DFT results

When CrAs (Pnma) is measured, the ordered moment is 1.7 μB (MnP type, for Cr, double helical order). At the revTPSS level, orthorhombic chromium monoarsenide shows a spin magnetic moment of Cr of 2.23 Bohr magnetons and a spin magnetic moment of As of 0.06 Bohr magnetons. According to PBE+D3, Sc3CrO6 (space group #148) has a spin magnetic moment of Cr of 2.37 Bohr magnetons. Experimentally, CrF2 (P21/c) has an ordered moment of 3.6 μB (monoclinic distorted rutile, for Cr, neutron powder diffraction). According to r2SCAN+rVV10, CrF2 (chromous fluoride) (space group #14) has a spin magnetic moment of Cr of 3.09 Bohr magnetons. In the lab, MgCr2O4 (I41/amd) shows an ordered moment of 1.94 μB (for Cr, neutron diffraction). At the B3LYP level, CaTi2O4-type magnesium chromite shows a spin magnetic moment of Cr of 2.40 Bohr magnetons.